Calculated properties

We ran HSE06+D3(BJ) on InGaBr6 (C2) and found that its energy of formation is -1.12 eV per atom.

When AlCu3 (phase not stated) is measured, the formation enthalpy is -16.8 kcal/mol (298 K). We ran DFT (PBEsol) on L12 AlCu3 and found that its energy of formation is -0.19 eV per atom.

We ran GAM on Cu2ZnGeS3Te (#8) and found that its energy of formation is -0.25 eV per atom.

We ran DFT (r2SCAN) on Ti2Cr3Mo (#166) and found that its energy of formation is 0.08 eV per atom.

We ran PET-OMAD-S (machine-learned potential) on PbHg2ZnTe4 (R3m) and found that its energy of formation is -0.17 eV per atom.

When SiGeSb (#164) is calculated with DFT (r2SCAN), the energy of formation is 0.26 eV per atom.

When InGa3AsSb3 (#8) is calculated with DFT (r2SCAN), the energy of formation is 0.04 eV per atom.

We ran DFT (r2SCAN) on Sn2ZnO3 (#11) and found that its energy of formation is -1.30 eV per atom.

We ran DFT (PBEsol) on InAlPAs (#9) and found that its energy of formation is -0.35 eV per atom.

We ran PET-MAD-S 1.6 (machine-learned potential) on KTlH2Br4 (#97) and found that its energy of formation is -0.98 eV per atom.

We ran DFT (PBEsol) on HfNi2Si2 (#139) and found that its energy of formation is -0.83 eV per atom.

We ran hybrid DFT (HSE06) on LaMgAsO (P4/nmm) and found that its energy of formation is -2.17 eV per atom.

We ran DFT (PBEsol) on CsLiZnO2 (P3m1) and found that its energy of formation is -1.46 eV per atom.

When V2CuSi (#123) is calculated with PET-OMat-S (machine-learned potential), the energy of formation is -0.24 eV per atom.

We ran rSCAN on Cs4KNaAt6 (#12) (remark: doubtful: it includes the strain energy of another functional's geometry) and found that its energy of formation is -1.68 eV per atom.

We ran AM05 on YAlGe (#63) and found that its energy of formation is -0.52 eV per atom.

We ran DFT (PBEsol) on ScIn2AlN4 (#65) and found that its energy of formation is -0.66 eV per atom.

In experiments on Mg2Y (P63/mmc), the formation enthalpy is -36.01 kJ/mol (calorimetry). When Mg2Y (#227) is calculated with MACE-MPA-0 (machine-learned potential), the energy of formation is -0.09 eV per atom.

We ran MACE-MPA-0 (machine-learned potential) on Mg2Pd2Al (#71) and found that its energy of formation is -0.66 eV per atom.

When ordered Sr0.75Ca0.25S (#65) is calculated with MACE-MPA-0 (machine-learned potential), the energy of formation is -2.14 eV per atom.

When ordered NbAs0.5P0.5 (#160) is calculated with DFT (PBEsol), the energy of formation is -0.72 eV per atom.

We ran r2SCAN+D3(BJ) on Al3As3Si3Se2S (#157) and found that its energy of formation is -0.51 eV per atom.

We ran optB88-vdW on La4Sb2S3 (#164) and found that its energy of formation is -1.77 eV per atom.

We ran DFT (PBEsol) on PbSi4GeC4 (#8) and found that its energy of formation is 0.32 eV per atom.